tetragonal WC in P4/nmm by BEEF-vdW -> average DOS within approximately ±0.2 eV of the Fermi level 0.490 states/eV per atom, average Fermi velocity 7.014 10⁵ m/s
monoclinic Ta2Te3 in C2/m by vdW-DF-cx -> average DOS within approximately ±0.2 eV of the Fermi level 0.384 states/eV per atom
cubic MgPd2Ag in F-43m by DFT (r2SCAN) -> average DOS within approximately ±0.2 eV of the Fermi level 0.315 states/eV per atom, average Fermi velocity 8.194 10⁵ m/s, ΔE relative to P4/mmm 91.39 meV per atom
monoclinic Ge2SnSe2Te2 in C2/m by DFT (LDA) -> average DOS within approximately ±0.2 eV of the Fermi level 0.412 states/eV per atom
NiAs-type AuSn, biaxially strained by +2% in the (0001) plane by LDA (VWN) -> average DOS within approximately ±0.2 eV of the Fermi level 0.340 states/eV per atom, average Fermi velocity 11.27 10⁵ m/s
SrCaCu2Al6 in Amm2 by DFT (r2SCAN) -> average DOS within approximately ±0.2 eV of the Fermi level 0.341 states/eV per atom
hexagonal Fe3Sn in P63/mmc, biaxially strained by -0.5% in the (10-10) plane by TM -> average DOS within approximately ±0.2 eV of the Fermi level 0.597 states/eV per atom, electron spin polarization in an energy window around EF -0.21 %, largest on-site spin moment 2.292 μ_B [experimental value: unstrained Fe3Sn (P63/mmc): ordered moment 2.2 μB (for Fe, saturation magnetisation)]
TaNi4Al5 in P4/mmm by DFT (r2SCAN) -> average DOS within approximately ±0.2 eV of the Fermi level 0.379 states/eV per atom
Ti5Ir in Cmmm by HSE12+SOC -> average DOS within approximately ±0.2 eV of the Fermi level 0.784 states/eV per atom
Ge3Se2S in Amm2, +1.6% biaxial strain in the (001) plane by hybrid DFT (HSE06) -> average DOS within approximately ±0.2 eV of the Fermi level 0.039 states/eV per atom
tetragonal TiNb2Pb in P42/mmc by hybrid DFT (HSE06) -> average DOS within approximately ±0.2 eV of the Fermi level 0.638 states/eV per atom, electron spin polarization in an energy window around EF -8.26 %, largest on-site spin moment 1.011 μ_B
Ti5MoRh4 in P4/mmm by r²SCAN+SOC -> average DOS within approximately ±0.2 eV of the Fermi level 0.832 states/eV per atom
B19 TiPd in Pmma, -1.2% uniaxial strain along [100] by vdW-DF-cx -> average DOS within approximately ±0.2 eV of the Fermi level 1.180 states/eV per atom, average Fermi velocity 2.897 10⁵ m/s
tetragonal Rh8CuNi in P4/mmm, under an applied pressure of 4 GPa by DFT (r2SCAN) -> average DOS within approximately ±0.2 eV of the Fermi level 1.290 states/eV per atom
orthorhombic NbV5 in Cmmm, biaxially strained by -0.5% in the (001) plane by hybrid DFT (HSE06) -> average DOS within approximately ±0.2 eV of the Fermi level 1.173 states/eV per atom, elastic strain energy 0.589 meV per atom, direction-averaged in-plane stress σip (positive for tension) -1.318 GPa
tetragonal Ti2WHf3 in P4/mmm by PBEsol+SOC -> average DOS within approximately ±0.2 eV of the Fermi level 1.882 states/eV per atom
tetragonal Sc5Co4Ga in P4/mmm by TASK -> average DOS within approximately ±0.2 eV of the Fermi level 0.336 states/eV per atom, electron spin polarization in an energy window around EF 18.38 %, largest on-site spin moment 1.177 μ_B
Au3Cu in I4/mmm by DFT (r2SCAN) -> average DOS within approximately ±0.2 eV of the Fermi level 0.262 states/eV per atom, average Fermi velocity 11.98 10⁵ m/s, G_Hill 17.17 GPa, VRH Young's modulus 49.67 GPa, ΔE relative to Pm-3m 4.03 meV per atom, Poisson's ratio (Voigt–Reuss–Hill average) 0.447
tetragonal Hf2PdAs4 in P-4m2, +1.5% [110]/[001] shear strain by rMS-RPBEl -> average DOS within approximately ±0.2 eV of the Fermi level 0.336 states/eV per atom
monoclinic VPd6Au2 in C2/m, +1.5% [001]/[010] shear strain by DFT (r2SCAN) -> average DOS within approximately ±0.2 eV of the Fermi level 0.797 states/eV per atom, electron spin polarization in an energy window around EF 33.72 %, largest on-site spin moment 1.910 μ_B, elastic strain energy 0.872 meV per atom, shear stress 1.210 GPa
orthorhombic LaZn4 in Cmcm, +1.8% [001]/[100] shear strain by vdW-DF -> average DOS within approximately ±0.2 eV of the Fermi level 0.624 states/eV per atom
Al2B2P3Sb in P3m1, on the lattice of Al2B2P3As by r²SCAN+SOC -> average DOS within approximately ±0.2 eV of the Fermi level 0.219 states/eV per atom
In3S4 in R-3m by rev-vdW-DF2 -> average DOS within approximately ±0.2 eV of the Fermi level 0.159 states/eV per atom
tetragonal CrAg5P in P4/mmm by DFT (PBEsol) (remark: not the ground state) -> average DOS within approximately ±0.2 eV of the Fermi level 0.406 states/eV per atom, electron spin polarization in an energy window around EF 30.21 %, largest on-site spin moment 3.813 μ_B, M_orb for the most magnetic atomic species -0.025 μ_B
Cu3In2 in P-3m1 by DFT (PBEsol) -> average DOS within approximately ±0.2 eV of the Fermi level 0.245 states/eV per atom
orthorhombic TiWPt2Al4 in Pmm2, biaxially strained by -3% in the (001) plane by rMS-RPBEl -> average DOS within approximately ±0.2 eV of the Fermi level 0.506 states/eV per atom
trigonal Y3AgCd2 in P-3m1 by DFT (PBEsol) -> average DOS within approximately ±0.2 eV of the Fermi level 1.081 states/eV per atom
monoclinic CoNi2 in C2/m, -2% uniaxial strain parallel to [010] by DFT (r2SCAN) -> average DOS within approximately ±0.2 eV of the Fermi level 0.847 states/eV per atom, electron spin polarization in an energy window around EF -68.67 %, largest on-site spin moment 1.899 μ_B
MgTi3Ru4 in R-3m, on the lattice of MgTi3Fe4 by DFT (PBEsol) -> average DOS within approximately ±0.2 eV of the Fermi level 0.520 states/eV per atom, G_Hill 131.9 GPa, VRH Young's modulus 350.6 GPa, c11 517.1 GPa, c12 247.5 GPa, c13 260.8 GPa
cubic WZn7 in Fm-3m by DFT (LDA) -> average DOS within approximately ±0.2 eV of the Fermi level 0.257 states/eV per atom, G_Hill 58.41 GPa, VRH Young's modulus 153.8 GPa, c11 187.0 GPa, c12 115.8 GPa, c44 81.40 GPa
tetragonal Ir8Ni in I4/mmm, +1.5% uniaxial strain parallel to [100] by HSEsol+SOC -> average DOS within approximately ±0.2 eV of the Fermi level 0.861 states/eV per atom
rhombohedral GeNS3 in R-3, fixed SnNS3 cell by DFT (LDA) (remark: doubtful) -> average DOS within approximately ±0.2 eV of the Fermi level 0.241 states/eV per atom